Cs2ScI5 in P4/mmm
functional: HSE06
mean atomic volume: 52 Å³/atom

CaSnS2 in P4/nmm, started as P21/m
functional: GGA-PBEsol
mean atomic volume: 23 Å³/atom

In7P5Sb2 in R3m
functional: GFN1-xTB (tight binding)
mean atomic volume: 28 Å³/atom

Y4SnSbS2 in P2/m, -1.6% biaxial strain in the (010) plane
functional: GGA-PBEsol
mean atomic volume: 24 Å³/atom

OsTl2 in Fddd
functional: GGA-PBEsol
mean atomic volume: 24 Å³/atom

Rb2PuCl6 in P-3m1
functional: HSE06
mean atomic volume: 32 Å³/atom
experimental value: Rb2PuCl6 (P63mc): volume 31.11 Å³/atom (diffraction)

As4Te3 in R-3m, +0.8% biaxial strain in the (0001) plane
functional: PET-OMAD-S (machine-learned potential)
mean atomic volume: 25 Å³/atom

C2F6Hg2O6S2 in P-1, at 1.5 GPa
functional: r2SCAN+D3(BJ)
mean atomic volume: 13 Å³/atom
experimental value: C2F6Hg2O6S2 (P-1) at ambient pressure: volume 15.53 Å³/atom (diffraction)

InAlPAs in P3m1
functional: GGA-PBEsol
mean atomic volume: 24 Å³/atom

Zr4SnC2Se in P-6m2
functional: r2SCAN+rVV10
mean atomic volume: 17 Å³/atom

NbAu2 in P6/mmm
functional: OFR2
mean atomic volume: 17 Å³/atom
experimental value: volume 16.89 Å³/atom (diffraction)

Mg6SnSiO2 in P4/mmm
functional: r²SCAN
mean atomic volume: 15 Å³/atom